Computed values

MgHfN2 in I41/amd / r²SCAN / V/N 11.1 Å^3/atom
Fe4Pt3Ni in Pmmm, orthorhombic / HSE06 / V/N 13.7 Å^3/atom
HfZr in P-6m2, hexagonal, (0001) in-plane biaxial strain of +1% / SevenNet-l3i5 (machine-learned potential) / V/N 23.2 Å^3/atom
Pt2Ge3 in P63/mmc / r2SCAN-L / V/N 18.2 Å^3/atom
Sc2SbBi in R-3m / PET-OMat-S (machine-learned potential) / V/N 26.6 Å^3/atom
Ba2FeTaO6 in P4/mmm, -1.6% biaxial strain in the (001) plane / BLYP (remark: not the ground state) / V/N 14.2 Å^3/atom
Ta2Co2Al in P4/mbm, tetragonal, (001) in-plane biaxial strain of +3% / MS-B86bl / V/N 14.6 Å^3/atom
Hf3Mo4N7 in C2/m, monoclinic / GGA-PBEsol / V/N 10.6 Å^3/atom
Ga2GeO5 in Pnnm, orthorhombic / PET-OMAD-S (machine-learned potential) / V/N 12.4 Å^3/atom
NiAl2Cu5 in Pmmm, orthorhombic / PET-OMat-S (machine-learned potential) / V/N 12.3 Å^3/atom
NbPt5Zn2 in I4/mmm, tetragonal, (001) in-plane biaxial strain of -3% / r²SCAN / V/N 14.6 Å^3/atom
Y2Si2O7 in Fd-3m, cubic / MACE-MPA-0 (machine-learned potential) / V/N 10.4 Å^3/atom [lab value: Y2Si2O7 (C2/m): volume 12.91 Å³/atom (100 K, diffraction)]
MgRuCo2C in P4/mmm, tetragonal, (001) in-plane biaxial strain of +1.5% / SevenNet-0 (machine-learned potential) / V/N 11.8 Å^3/atom
BaZnO2 in P3121, trigonal, -1% [0001] uniaxial strain / r²SCAN / V/N 16.8 Å^3/atom [lab value: unstrained BaZnO2 (P3121): volume 16.84 Å³/atom (diffraction)]
C3H12AlN in R3m, rhombohedral, under 2 GPa pressure / optB88-vdW / V/N 8.1 Å^3/atom
TiPtGa in P63/mmc, hexagonal / LDA / V/N 14.6 Å^3/atom